GGA-PBE run on HfMoO5 (I4mm) finished: calculated band gap = 0.92 eV
GGA-PBE run on ScLuAl2O6 (#164), at the lattice parameters of YLuAl2O6 finished: calculated band gap = 3.55 eV
GGA-PBEsol run on BeCd2SSe2 (#44) finished: calculated band gap = 0.95 eV
GGA-PBEsol run on CuCdScO3 (#156) finished: calculated band gap = 0.00 eV
optB88-vdW run on MnIrGa2 (P4/mmm) finished: calculated band gap = 0.00 eV
GW (G₀W₀@PBE) run on rutile (TiO2) finished: calculated band gap = 3.09 eV; vs measured: band gap 3.03 eV (rutile, direct forbidden)
GGA-PBEsol run on ordered Sb0.5As2.5Ga2 (#8) finished: calculated band gap = 0.00 eV
HSE06@PBE run on monoclinic RbTaO3 finished: calculated band gap = 5.40 eV
rVV10 run on Ca2TiRuO6 (P4/mmm), on the lattice of Sr2TiRuO6 finished: calculated band gap = 0.00 eV
HSE run on ScTaO4 (#4), (100)-plane biaxial strain: +1.5% finished: calculated band gap = 4.63 eV
LDA run on Ba2ZrMoO6 (Fm-3m) finished: calculated band gap = 0.00 eV
GGA-PBE run on SnSiO4 (P21) finished: calculated band gap = 2.55 eV
B3LYP+D3(BJ) run on Li2PdO2 (#71), +3% (100) biaxial strain, out-of-plane dimension fixed finished: calculated band gap = 3.31 eV
r2SCAN+D3(BJ) run on ordered CdIn0.5Ga1.5O4 (#166), (0001)-plane biaxial strain: +1.2% finished: calculated band gap = 1.86 eV
GGA-PBE run on Cu2ScAlO4 (#12) finished: calculated band gap = 1.91 eV
HSE run on PbZrO3 (#38), external pressure of 1.5 GPa finished: calculated band gap = 3.67 eV
GGA-PBEsol run on ordered PtNiGe0.25Si1.75 (#6), (001)-plane biaxial strain: -3.6% finished: calculated band gap = 0.00 eV
r²SCAN run on fluorite-type MgF2 (Fm-3m) finished: calculated band gap = 7.34 eV; vs measured: MgF2 (P42/mnm): band gap 12.4 eV (reflectance)
GGA-PBEsol run on HfZr3Ti2N6 (#164), uniaxial strain ∥ [11-20]: +1% finished: calculated band gap = 0.00 eV
rSCAN run on CoPdGe2 (Pmn21) finished: calculated band gap = 0.00 eV
r²SCAN run on CuAu-I-type GaAs0.5Sb0.5, uniaxial strain ∥ [001]: -1% (remark: doubtful: so small a gap may close between the k-points) finished: calculated band gap = 0.05 eV; vs measured: unstrained GaAs0.5Sb0.5 (alloy, F-43m): band gap 0.81 eV
GGA-PBE run on cubic perovskite CaNiH3 finished: calculated band gap = 0.00 eV
GGA-PBE run on CoPtGeSi (#6), +1.5% (001) biaxial strain, out-of-plane dimension fixed finished: calculated band gap = 0.00 eV
vdW-DF-cx run on P-AuBr, uniaxial strain ∥ [100]: -1.5% finished: calculated band gap = 1.44 eV
PBE0 run on half-Heusler NbFeSb finished: calculated band gap = 1.98 eV; vs measured: band gap 0.51 eV (at an unstated temperature, from high-temperature transport measurements)
WC run on PbGe5 (#12), uniaxial strain ∥ [100]: +3% finished: calculated band gap = 0.00 eV
GGA-PBEsol run on ordered Ba0.5Sr0.5ZrO3 (#225) finished: calculated band gap = 3.23 eV
HSE06@PBE run on rhombohedral LaAlO3 (#167), (11-20)-plane biaxial strain: +1% finished: calculated band gap = 5.30 eV; vs measured: unstrained LaAlO3 (R-3c): band gap 5.6 eV (single crystal, optical measurement)
GGA-PBE run on Mn7Co (#47) finished: calculated band gap = 0.00 eV
PBE+D3(BJ) run on TaMoS2Se2 (P3m1), +0.75% shear strain between [1-100] and [11-20] finished: calculated band gap = 0.00 eV
r2SCAN+rVV10 run on spinel ZnCr2S4 finished: calculated band gap = 0.88 eV
r²SCAN run on Cd4MnS5 (#160), (0001)-plane biaxial strain: -3% finished: calculated band gap = 0.80 eV